Compound, Space group, Case, Method, Remark, Result, experiment
AgAlTe2, P-3m1, "+3% biaxial strain in the (0001) plane, other dimensions held", GGA-PBE, -, frequency of the lowest Γ-point optical mode (negative values denote imaginary frequencies) 18.68 cm^-1, -
Ga2AlPAs2, P3m1, -, HSE06@PBE, -, computed energy band gap 1.88 eV, -
stannite Cu2HgSnSe4, -, -, MACE-MPA-0+D3(BJ) (machine-learned potential), -, volume per atom 24.4 Å3/atom, volume = 24.25 Å³/atom (diffraction)
WPtS2Se2, "C2/m, No. 12", under 3 GPa pressure, DFT-LDA, -, electronic density of states near the Fermi level (within about 0.2 eV) 0.456 states/eV per atom, -
ordered InSe0.5S0.5, "P-6m2, No. 187", "+2% biaxial strain in (0001), no Poisson relaxation", DFT-LDA, doubtful: the gap is so narrow that the bands may be crossed or inverted, computed minimum direct band gap 0.061 eV, -
LiGaSTe, R3m, -, PET-MAD-S 1.6+D3(BJ) (machine-learned potential), -, ΔEf -0.97 eV per atom, -
Ta2NbCN2, "Ima2, No. 46", -, AM05, doubtful: it includes the strain energy of another functional's geometry, ΔEf -0.95 eV per atom, -
Bi2S3, -, "sheet, -2% biaxial strain in its plane", GGA-PBEsol, -, CBM effective mass 0.15 mₑ, -
PtFeNi2, Pmmm, -, GGA-PBEsol, not the ground state, density 12.89 g/cm³; mean NN distance 2.487 Å; unit-cell parameter a 2.616 Å; lattice parameter b 3.483 Å; lattice constant c 5.207 Å; average distance from the Pt site to its 12 nearest neighbors 2.591 Å, -
HfSe2 (hafnium diselenide), "I-42d, No. 122", -, GGA-PBEsol, doubtful: it relaxed to a cell whose proportions differ from the given one's by over 8%, C33 29.88 GPa; C44 11.45 GPa; νH 0.274; polycrystalline longitudinal sound velocity 2.056 km/s; transverse sound velocity vt of the polycrystalline aggregate 1.147 km/s; Debye temperature (elastic) 121.1 K, -
ordered Ga0.5Al0.5P, "P3m1, No. 156", -, PET-OMAD-S (machine-learned potential), -, volume per atom 20.3 Å3/atom, -
Ga3SbN4, "P-43m, No. 215", -, PET-OMat-S (machine-learned potential), -, ΔEf 0.02 eV per atom, -
ZnSnN2, R3m, -, PET-OMat-S+D3(BJ) (machine-learned potential), -, volume per atom 13.7 Å3/atom, -
MgPbSSe, "R3m, No. 160", -, revPBE, doubtful: it includes the strain energy of another functional's geometry, ΔEf -0.91 eV per atom, -
LaH2, P42/mnm, -, GGA-PBEsol, -, density 4.915 g/cm³; mean NN distance 2.235 Å; unit-cell parameter a 4.805 Å; lattice constant c 4.125 Å; shortest interatomic distance involving La 2.296 Å, "LaH2 (fcc, Fm-3m): density = 5.14 g/cm³"
NbMoN2, P-3m1, +2% uniaxial strain along [0001], GGA-PBE, -, volume per atom 10.6 Å3/atom, -
ordered Mg0.25Cd0.5Zn0.25Se, "R3m, No. 160", lattice parameters set to MgCd2ZnS4 values, r²SCAN, -, mean NN distance 2.438 Å; average distance from the Se site to its 4 nearest neighbors 2.474 Å, -
Ti-Co-Hg compound TiCo2Hg, "Fm-3m, No. 225", -, GGA-PBE, without LO-TO splitting, highest Γ-point phonon frequency 219 cm^-1, -
Sc6GaAlC2, P4/mmm, -, PET-OMat-S (machine-learned potential), -, C44 78.08 GPa, -
Fe-Ir-Ni compound Fe2IrNi5, "I4/mmm, No. 139", under 16 GPa pressure, GGA-PBE, -, ΔV/V0 -6.437 %, -
Co3PtSi4, R3, -, MACE-MPA-0 (machine-learned potential), -, G_VRH 78.89 GPa; VRH Young's modulus 212.3 GPa; C11 337.7 GPa; C12 174.7 GPa; C13 166.7 GPa; C33 368.4 GPa, -
CuAlAsBr, "I212121, No. 24", -, GGA-PBE, without LO-TO splitting, highest Γ-point phonon frequency 385 cm^-1, -
Ac-Zn-Sn compound Ac2ZnSn, "Fm-3m, No. 225", -, MACE-MPA-0 (machine-learned potential), -, K0 37 GPa, -
HfWO5, Pmn21, -3.6% uniaxial strain along [100], GGA-PBE, -, strain energy 14.54 meV atom⁻¹; longitudinal stress in uniaxial tension (+) or compression (−) -8.625 GPa, -
AlBN2, "P-6m2, No. 187", -, HSE, -, computed minimum direct band gap 3.596 eV, -
RbNa3O2, P6/mmm, -, GGA-PBE, -, ΔEf -0.91 eV per atom, -
YGaO3 (yttrium gallium oxide), "C2/m, No. 12", -, GGA-PBE, -, density 4.949 g/cm³; mean NN distance 1.939 Å; unit-cell parameter a 13.45 Å; lattice parameter b 3.386 Å; lattice constant c 6.186 Å; conventional-cell β 100.0 degrees, -
FeNiB2, Pmn21, -, revTPSS, doubtful, electronic density of states near the Fermi level (within about 0.2 eV) 0.266 states/eV per atom, -
ordered MgS0.6Te0.4, "R3m, No. 160", -, PET-OMat-S (machine-learned potential), -, ΔEf -1.14 eV per atom, -
NaAg4Sb2 (sodium silver antimonide), "R-3m, No. 166", -, PBE+D3(BJ), -, electronic density of states near the Fermi level (within about 0.2 eV) 0.285 states/eV per atom, -
ordered TiS0.5Se1.5, "P3m1, No. 156", -, PBE+D3(BJ), -, frequency of the lowest Γ-point optical mode (negative values denote imaginary frequencies) 22.71 cm^-1, -
TiSi2O6, "C222, No. 21", -, PBE0, -, computed minimum direct band gap 6.895 eV, -